In15WSe16S8 (space group Cm, no. 8) was studied in r2SCAN+rVV10, where its average volume per atom equals 32 A^3/atom. Within r2SCAN+rVV10, Cd2SnSiP4 (space group I-4, no. 82) is found to have an elongation of the equilibrium crystal shape of 1.01, an equilibrium morphology flatness of 1, a proportion of the equilibrium particle surface occupied by the dominant facet type of 32 %, a mean specific surface energy of the Wulff polyhedron of 0.93 J m-2, a formation energy E_f of 5 nm NPs of -0.050 eV atom⁻¹ and an equilibrium morphology sphericity of 0.96. Within r²SCAN, a (111) slab of AgPtAsS2 (space group Cmc21, no. 36) is found to have a surface energy per unit area of 0.7 J m-2. MgHg3Se4 (space group P-43m) was studied in r2SCAN+rVV10, where its incompressibility equals 52 GPa. Within r²SCAN, LaMg4Al2 (space group Cmmm, no. 65) is found to have a density of 2.90 g cm⁻³, an energy above the convex hull of competing phases of 24 meV/atom, a cohesive energy (E_coh) of 2.77 eV atom⁻¹ and a density of states at the Fermi level of 0.43 per eV per atom. Within GGA-PBEsol, MoB (space group I41/amd) is found to have a net magnetization of 0.0 μB per atom. Within r²SCAN, a (10-17) slab of Sc8N5 (space group R-3m, no. 166) is found to have a surface energy per unit area of 1.6 J m-2. MnTe8S6O29(SO3) (space group P1, no. 1) was studied in r²SCAN (remark: the magnetic order is undecided), where its maximum on-site magnetic moment equals 2.45 μ_B, its magnetization equals 0.05 T and its energy gain of the FM state over the most stable alternative spin configuration equals 0.0 meV per magnetic atom. Within r2SCAN+rVV10, Tl2HfO3 (space group P21/m, no. 11) is found to have a net magnetization of 0.0 μB per atom. A (11-20) slab of PdAuIn2 (space group P-3m1, no. 164) was studied in RPBE, where its surface energy per unit area equals 0.6 J m-2. Nd3BiO6 (space group Ia-3, no. 206) was studied in r²SCAN (remark: 4f moments left out), where its net magnetization equals 0.0 μB per atom. Within r2SCAN+rVV10, a (110) slab of Ra3Sn2S7 (space group P21/c, no. 14) is found to have a surface energy per unit area of 0.5 J m-2. Within r²SCAN, CaBeO2 (space group I-42d, no. 122) is found to have a density of 3.33 g cm⁻³, an energy above the convex hull of competing phases of 187 meV/atom and a cohesive energy (E_coh) of 5.80 eV atom⁻¹. The (20-1) surface of Bi12CuIn3O28 (space group C2) was studied in r²SCAN (remark: may be polar), where its surface energy per unit area equals 0.6 J m-2. BaNiO2 (space group Cmcm, no. 63) was studied in r2SCAN+U, where its density equals 6.03 g cm⁻³ and its energy above the convex hull of competing phases equals 22 meV/atom. Within r²SCAN, a (100) slab of HfPtZn (space group Pnma, no. 62) is found to have a surface energy per unit area of 1.8 J m-2. Within the study of adsorption in HSE06 (starting from r2SCAN+rVV10's structures), a (010) slab of Rb2Pb2Se3 (space group C2/c, no. 15) is found to have an E_ads(H) from HSE06 of 1.05 eV. MgZn3Se4 (space group P-43m, no. 215) was studied in r2SCAN, without spin-orbit coupling, over all directions, where its electron effective mass m* equals 0.16 m_e. A (10-10) slab of D019 Ni3In was studied in r²SCAN (remark: on (10−10), with the saddle 0.44 eV below the gas), where its r2SCAN activation energy for H2S dissociation from the gas phase equals 0.00 eV. As measured, MnGa2Se4 (I-4) has a band gap of 2.5 eV (single crystal, 298 K, optical absorption edge) and a band gap of 2.67 eV (defective chalcopyrite, single crystal, 0 K, temperature-dependent optical absorption). Within HSE, defect chalcopyrite manganese selenogallate is found to have a calculated Eg^dir of 2.70 eV and a calculated band gap with SOC of 2.65 eV. Within r²SCAN, Y3S4 (space group P63/m) is found to have a ΔHf of -2.3 eV atom⁻¹. Ti8C5 (space group R-3m, no. 166) was studied in r²SCAN, where its elongation of the equilibrium crystal shape equals 1, its equilibrium morphology flatness equals 1.08, its proportion of the equilibrium particle surface occupied by the dominant facet type equals 89 %, its mean specific surface energy of the Wulff polyhedron equals 2.15 J m-2, its formation energy E_f of 5 nm NPs equals -0.612 eV atom⁻¹ and its equilibrium morphology sphericity equals 0.84. Within HSE, strontium monofluorophosphate (SrPO3F) (space group P21/c, no. 14) is found to have a ΔHf of -3.0 eV atom⁻¹. Within PBEsol+U+V, V3MoO6 (space group R3, no. 146) (element: Mo) is found to have an average U value from linear response theory of 4.59 eV, an average metal–ligand intersite Hubbard V from linear response of 0.99 eV and a PBEsol+U+V d-orbital weight at the VBM of 61 %. Fe2P5O16 (space group P2/c) was studied in r²SCAN, where its net magnetization equals 0.0 μB per atom. Within r2SCAN+rVV10, zircon-type ScAsO4 (space group I41/amd) is found to have a net magnetization of 0.0 μB per atom. A (111) slab of Fe3NiSi (space group P213, no. 198) was studied in learned potential, on a structure that it relaxed and DFT didn't, where its machine-learning force field (MLFF) adsorption energy ΔE_ads of C at a geometry relaxed only with the MLFF equals 1.90 eV, its machine-learning force field (MLFF) adsorption energy ΔE_ads of O at a geometry relaxed only with the MLFF equals -1.38 eV and its E_ads(C) − E_ads(O) from an MLIP (MLIP-relaxed structure, no DFT relaxation) equals 3.29 eV. A (010) slab of Pb7ZnTi12O32 (space group Cm, no. 8) was studied in r2SCAN+rVV10, where its surface energy per unit area equals 1.3 J m-2. Within r²SCAN, VMoO2 (space group R-3m, no. 166) is found to have a density of 6.61 g cm⁻³, an energy above the convex hull of competing phases of 306 meV/atom, a cohesive energy (E_coh) of 5.74 eV atom⁻¹ and a density of states at the Fermi level of 0.51 per eV per atom. Within HSE, Bi2WO4(TeO3)2 (space group C2/c, no. 15) is found to have a calculated band gap of 3.9 eV. La4RuSi5O18 (space group P1, no. 1) was studied in PBE0, where its calculated band gap equals 3.5 eV. Experiment gives BaZnGeSe4 (Ama2) a band gap of 2.46 eV (powder). BaZnGeSe4 (space group Ama2, no. 40) was studied in HSE, where its calculated Eg^dir equals 2.63 eV and its calculated band gap with SOC equals 2.29 eV.